Computed values

We ran MACE-MPA-0 (machine-learned potential) on Sc2NAs in R-3m and found that its bulk modulus K is 128 GPa.
Experimentally, unstrained FeGe (P6/mmm) has an ordered moment of 1.7 μB (for Fe, roughly). We ran DFT-r2SCAN on hexagonal FeGe in P6/mmm (-1.5% uniaxial strain along [0001]) and found that its near-Fermi-level density of states (DOS, window half-width ≈ 0.2 eV) is 0.536 states/eV per atom, its DOS spin polarization near EF is -0.74 %, its highest spin moment of any atom is 2.336 Bohr magnetons, its energy relative to the unstrained structure is 2.574 meV/atom and its σ_uniaxial (tensile > 0) is -3.399 GPa.